DFT results

Ti2MoVSi4 in Pmmm, orthorhombic; revTPSS; mean density of states in a window of roughly ±0.2 eV centred on E_F: 0.625 states/eV per atom
3R-niobium disulphide; DFT (LDA); mean density of states in a window of roughly ±0.2 eV centred on E_F: 0.838 states/eV per atom; average Fermi velocity: 2.638 10⁵ m/s
Ti2CN in R-3m, rhombohedral; DFT-PBEsol; mean density of states in a window of roughly ±0.2 eV centred on E_F: 0.322 states/eV per atom; average Fermi velocity: 6.143 10⁵ m/s
LaInGa in P-6m2, hexagonal; PBE+D4; mean density of states in a window of roughly ±0.2 eV centred on E_F: 0.554 states/eV per atom; average Fermi velocity: 4.959 10⁵ m/s
NbW2GeSi5 in Cm, monoclinic; DFT-PBE; mean density of states in a window of roughly ±0.2 eV centred on E_F: 0.262 states/eV per atom
L10 iron platinum, +1.6% biaxial strain in the (001) plane; DFT-r2SCAN; mean density of states in a window of roughly ±0.2 eV centred on E_F: 0.660 states/eV per atom; average Fermi velocity: 4.812 10⁵ m/s; spin polarization near E_F: -60.91 %; max. atomic spin moment m_s: 3.273 μ_B; half-trace of the in-plane stress tensor (compression negative): 4.277 GPa [measured: FePt (P4/mmm): ordered moment = 2.8 μB (for Fe, by neutron diffraction, on a bulk sample)]
Ag6InPb in P4/mmm, tetragonal; LAK; mean density of states in a window of roughly ±0.2 eV centred on E_F: 0.315 states/eV per atom
HfSnP2I2 in Pm, -3% biaxial strain in the (100) plane; PBE+D3(BJ); mean density of states in a window of roughly ±0.2 eV centred on E_F: 0.317 states/eV per atom; strain-induced change in total energy: 12.62 meV/atom; half-trace of the in-plane stress tensor (compression negative): -2.541 GPa
hcp Cd in P63/mmc, +1.5% uniaxial strain along [11-20]; DFT-PBE; mean density of states in a window of roughly ±0.2 eV centred on E_F: 0.313 states/eV per atom; average Fermi velocity: 11.79 10⁵ m/s; strain-induced change in total energy: 0.482 meV/atom; axial stress under uniaxial loading (tensile positive): 0.507 GPa
simple cubic arsenic; PBE+D3(BJ); mean density of states in a window of roughly ±0.2 eV centred on E_F: 0.421 states/eV per atom; average Fermi velocity: 15.97 10⁵ m/s; G_VRH: 42.95 GPa; Young's modulus (Voigt–Reuss–Hill average): 111.2 GPa; relative energy vs. the Cmce polymorph: 39.40 meV/atom; polycrystalline Poisson's ratio ν (Hill average): 0.294 [measured: As (R-3m): Young's modulus = 75.8 GPa]
manganese aluminum boride MAB phase, +2.4% uniaxial strain along [100]; PW91; mean density of states in a window of roughly ±0.2 eV centred on E_F: 0.582 states/eV per atom; spin polarization near E_F: 22.33 %; max. atomic spin moment m_s: 0.302 μ_B [measured: unstrained Mn2AlB2 (Cmmm): ordered moment = 0.71 μB (for Mn, 1.6 K, neutron powder diffraction)]
Ca4Ag2PbBi in R-3m, rhombohedral; r2SCAN+rVV10; mean density of states in a window of roughly ±0.2 eV centred on E_F: 0.253 states/eV per atom
CoPd in R-3m, +0.75% uniaxial strain along [0001]; revTPSS; mean density of states in a window of roughly ±0.2 eV centred on E_F: 1.127 states/eV per atom; average Fermi velocity: 3.537 10⁵ m/s; spin polarization near E_F: -73.70 %; max. atomic spin moment m_s: 1.961 μ_B [measured: unstrained Co0.5Pd0.5 (alloy, Fm-3m): ordered moment = 1.97 μB (for Co, magnetic diffuse neutron scattering)]
tantalum arsenide (TaAs) in P6_3/mmc, hexagonal; SCAN; mean density of states in a window of roughly ±0.2 eV centred on E_F: 0.275 states/eV per atom
fcc antimony in Fm-3m, cubic; DFT-PBEsol; mean density of states in a window of roughly ±0.2 eV centred on E_F: 0.693 states/eV per atom; average Fermi velocity: 13.98 10⁵ m/s
AlB2-type holmium diboride, -1% biaxial strain in the (0001) plane; PBE+U (remark: doubtful); mean density of states in a window of roughly ±0.2 eV centred on E_F: 0.340 states/eV per atom; spin polarization near E_F: -5.04 %